Simulation summary

compound, symmetry, observed, method, ΔH_f [eV/atom]
NiBaF₅, "P4/mmm, No. 123", -, r2SCAN+U, -2.87
WY₂Ba₃O₉, "P-3m1, No. 164", -, DFT-r2SCAN, -3.27
AlLi₂NaF₆, "I4₁/acd, No. 142", -, r2SCAN+rVV10, -3.49
CsAlI4, I41/a, -, DFT-PBE, -1.03
ZnNa₅SiP, "R3m, No. 160", -, DFT-r2SCAN, -0.23
BaCr2Te4, C2/m, -, DFT-r2SCAN, -0.87
ZrHg₃F₁₀, "Cmcm, No. 63", -, PBE0, -2.32
Ag₂IBr, "P3m1, No. 156", -, r2SCAN+rVV10, -0.30
NiZrTbSb₄, "Pmm2, No. 25", -, DFT-r2SCAN, -0.71
δ-CuTi, -, CuTi (P4/nmm): formation enthalpy -22.25 kJ/mol (calorimetry), DFT-PBE, -0.05
ZnTeO3, Pnma, ZnTeO3 (amorphous): formation enthalpy -1.429 eV/atom, DFT-r2SCAN, -1.26
AuLi₃Na₂S₃, "C2/m, No. 12", -, DFT-r2SCAN, -1.20
BeNi₂NaAs, "I4/mmm, No. 139", -, r2SCAN+rVV10, -0.40
olivine-type HoLiSiO₄, -, -, r2SCAN+rVV10, -3.32
BC8 Ge, -, -, DFT-r2SCAN, 0.17
Cd2Os2O7, Fd-3m, -, DFT-r2SCAN, -1.24
FeBaH₈, "I-4m2, No. 119", -, DFT-r2SCAN, -0.23
BeIrCe, "P4/nmm, No. 129", -, DFT-r2SCAN, -0.58
N2S3O2·H2O, Cm, -, r2SCAN+D4, -0.41
Pt₂Ta₅Sc, "P-4m2, No. 115", -, DFT-PBE, -0.43
YCBr, "C2/m, No. 12", -, r2SCAN+rVV10, -1.31
PdHf, "Pm-3m, No. 221", "PdHf (Cmcm): formation enthalpy -134.8 kJ/mol, or -0.6986 eV/atom (high-temperature mixing calorimetry at 1400 K)", DFT-r2SCAN, -0.60
CsTaF6, R-3, -, DFT-r2SCAN, -3.54
Ba₂GeTe₄, "I-42m, No. 121", -, r2SCAN+rVV10, -1.17